Simulation summary

With LMBJ, we obtain for AlSiS3 (C2/m, No. 12) a conduction-band effective mass of 0.48 m_e.

With HSE06, we obtain for NbP2 (C2/m) (+1% biaxial strain in the (001) plane, other dimensions held) a strain energy per atom of 4.031 meV atom⁻¹ and a mean in-plane stress σ∥ (positive = tensile) of 4.079 GPa.

With LDA, we obtain for Mg2ZnN2 (I4/mmm, No. 139) a calculated E_gap of 0.40 eV.

As measured, PdPtF6 (R-3) has a volume of 13.11 Å³/atom (diffraction). Calculations on PdPtF6 (R-3, No. 148) with MACE-MPA-0 (machine-learned potential) yield an average volume per atom of 14.6 Å³ per atom.